Computed values

Ba4GeP (space group P4/mmm), +3.6% shear strain between [110] and [001] / hybrid DFT (HSE06) / computed band gap Eg: 0.0 eV
Ti2CO (space group P4/mmm) / hybrid DFT (HSE06) / computed band gap Eg: 0.0 eV
TaV3C4 (space group Pm-3m) / HISS / computed band gap Eg: 0.0 eV
orthorhombic NiGe, -2% strain applied along the [001] axis / r²SCAN+rVV10 / electronic density of states near the Fermi level (within about 0.2 eV): 0.273 states/eV per atom / ΔE vs. the undeformed cell: 2.112 meV per atom / stress along the uniaxial loading direction (positive for tension): -2.544 GPa
Hg3Cd2S2Te3 (space group R3m) / WC / computed band gap Eg: 0.0 eV
SnAlMn (space group I4mm) / hybrid DFT (HSE06) / bulk elastic modulus: 143 GPa
YZn2Al2 (space group I4/mmm) / DFT (PBEsol) / elastic stiffness coefficient c33: 142.9 GPa / elastic stiffness coefficient c44: 65.87 GPa / ħω_p (directional average): 4.676 eV / ħω_p,ab: 5.165 eV / c-axis Drude plasma frequency: 3.498 eV / direction-averaged ρλ: 18.08 10⁻¹⁶ Ω m²
open-framework Si (Si24), (010) in-plane biaxial strain of -1% / DFT (r2SCAN) / volume: 21 Å^3/atom [measured: unstrained Si (Fd-3m): volume 20.02 Å³/atom (298 K, diffraction)]
ZnLiNaSe2 (space group P3m1) / DFT (r2SCAN) / calculated density: 4.033 g/cm3 / average nearest-neighbour interatomic distance: 2.560 angstrom / lattice parameter a: 4.133 angstrom / c lattice constant: 7.050 angstrom / average distance from the Se site to the atoms in its nearest-neighbour shell: 2.502 angstrom
VNi2AgS4 (space group P-42m), +1.2% strain applied along the [110] axis / r²SCAN+rVV10 / magnetic moment per atom: 0.2 μ_B/atom
CsCl3 (space group R-3m) / MACE-MPA-0 (machine-learned potential) / Voigt–Reuss–Hill shear modulus: 6.11 GPa / polycrystalline Young's modulus (Hill): 15.57 GPa / elastic stiffness coefficient c11: 23.25 GPa / elastic stiffness coefficient c12: 10.87 GPa / elastic stiffness coefficient c13: 3.25 GPa / elastic stiffness coefficient c33: 22.97 GPa
Ba4AsP11 (space group P1) / DFT (r2SCAN) / computed band gap Eg: 1.6 eV
PbSnBa2O6 (space group Fm-3m) / DFT (r2SCAN) / calculated density: 7.748 g/cm3 / average nearest-neighbour interatomic distance: 2.251 angstrom / lattice parameter a: 8.421 angstrom / mean separation ⟨d⟩ between tin and its 6 closest neighbors: 2.057 angstrom / mean separation ⟨d⟩ between lead and its 6 closest neighbors: 2.154 angstrom
In2GaP2Sb (space group I-4m2), at 2 GPa / HSEsol / computed band gap Eg: 0.8 eV
Rh2LaB2O (space group I4/mmm) / hybrid DFT (HSE06) (remark: without LO-TO splitting) / highest-frequency Γ mode without LO–TO splitting: 636 cm-1
PdV2SrO8 (space group P-3) / hybrid DFT (HSE06) / computed smallest direct gap: 3.527 eV
Al2Pt5Gd (space group I4/mmm) / optB86b-vdW+U / electronic density of states near the Fermi level (within about 0.2 eV): 0.237 states/eV per atom / spin polarisation of the electronic states near the Fermi level: -3.25 % / highest spin moment of any atom: 6.878 μB
double perovskite InBa2SbO6 / DFT (r2SCAN) (remark: without LO-TO splitting) / highest-frequency Γ mode without LO–TO splitting: 750 cm-1
Ba2SbAsO7 (space group Imma) / DFT (r2SCAN) / hole conductivity effective mass (directional harmonic mean): 1.439 m_e / highest Γ-point phonon frequency of the simulation cell: 759.2 cm-1
MgCdSe2 (space group I-42d) / DFT (PBEsol) / computed band gap Eg: 1.5 eV
Cd2OSe (space group Pnma) / SOGGA / volume: 20 Å^3/atom
InMoO4 (space group Cmmm) / r²SCAN+rVV10 (remark: doubtful: it includes the strain energy of another functional's geometry) / enthalpy of formation: -2.1 eV per atom
HfZr3In2 (space group P-3m1) / DFT (PBEsol) / lowest zone-centre optic mode frequency (negative when imaginary): 63.54 cm-1
Pt4Sc4GdLaMg2 (space group C2/m) / DFT (PBEsol) / calculated density: 8.761 g/cm3 / average nearest-neighbour interatomic distance: 2.806 angstrom / lattice parameter a: 15.29 angstrom / b: 4.700 angstrom / c lattice constant: 8.113 angstrom / ∠(a, c) of the conventional cell: 122.0 °
Zn2Ru4TiGe (space group P4/mmm) / DFT (PBEsol) / electronic density of states near the Fermi level (within about 0.2 eV): 0.921 states/eV per atom / Voigt–Reuss–Hill shear modulus: 100.2 GPa / polycrystalline Young's modulus (Hill): 262.3 GPa / elastic stiffness coefficient c11: 378.8 GPa / elastic stiffness coefficient c12: 127.2 GPa / elastic stiffness coefficient c13: 181.9 GPa
MgSiPAs (space group I212121) / PET-OMAD-S (machine-learned potential) / volume: 22 Å^3/atom
ScTi3Sb2P2 (space group P3m1) / DFT (r2SCAN) / lowest zone-centre optic mode frequency (negative when imaginary): 90.54 cm-1
Zn3Cu2 (space group R-3m) / WC / electronic density of states near the Fermi level (within about 0.2 eV): 0.207 states/eV per atom
SnNb2 (space group Fmmm) / TM / volume: 19 Å^3/atom
ScTiAg4 (space group P4/mmm) / DFT (r2SCAN) / magnetic moment per atom: 0.1 μ_B/atom
SnPb5Si2 (space group Amm2) / hybrid DFT (HSE06) / volume: 35 Å^3/atom
CoCaAgH6 (space group F-43m) / PET-OMat-S+D3(BJ) (machine-learned potential) / enthalpy of formation: -0.3 eV per atom